DFT results

At the PBEsol+D3(BJ) level, SnPbAs2 [R3m, no. 160] shows an electronic DOS in a window of about ±0.2 eV centered on the Fermi energy of 0.475 states/eV per atom.

According to SevenNet-l3i5 (machine-learned potential), MoCrC [P3m1, no. 156] has a G_VRH of 74.81 GPa, a Hill Young's modulus E_H of 205.6 GPa, an elastic tensor component C11 of 386.4 GPa, an elastic tensor component C12 of 212.2 GPa, an elastic tensor component C13 of 217.3 GPa and an elastic tensor component C33 of 380.4 GPa.

At the DFT (r2SCAN) level, a 2D sheet of MoWSe4 shows an electron affinity (EA) of 3.87 eV.

At the hybrid DFT (HSE06) level, LaB3O6 [C2, no. 5] shows a theoretical E_g of 6.77 eV.

According to DFT (PBEsol), tetragonal TiPbO3 (-1.5% axial strain in the [001] direction) has a theoretical lowest direct band-gap energy E_dir of 2.827 eV.

At the DFT (LDA) level, YNiSb [F-43m] shows a theoretical E_g of 0.30 eV.

At the GFN1-xTB (tight binding) level, GeSi7 [P-4m2] shows an elastic tensor component C33 of 125.6 GPa, an elastic tensor component C44 of 54.89 GPa, a VRH Poisson's ratio of 0.272, a theoretical Vickers hardness (H_v, empirical model) of 6.746 GPa, a v_L (polycrystal) of 7.537 km s⁻¹ and a transverse elastic wave velocity in the polycrystal of 4.217 km s⁻¹.

At the DFT (PBE) level, AlN shows a volume per atom of 10.7 Å3/atom. Experiment gives it a volume of 10.43 Å³/atom (diffraction).

At the DFT (PBEsol) level, brookite (TiO2) (-1.6% (010) biaxial strain) shows a d_max from O to its first coordination shell of 2.047 angstrom and an ε_⊥ (normal to the (010) plane) of 1.819 %.

At the DFT (PBE) level, LaFe2Al10 [Cmcm] shows a volume per atom of 16.1 Å3/atom.

At the MS2 level, Y2AlBN4 [Pm] shows a direction-averaged hole mass m_h (harmonic mean) of 1.507 m0.

According to DFT (PBEsol), B2 FeCo [Pm-3m, no. 221] has a volume per atom of 11.1 Å3/atom. When FeCo (Pm-3m) is measured, the volume is 11.66 Å³/atom (diffraction).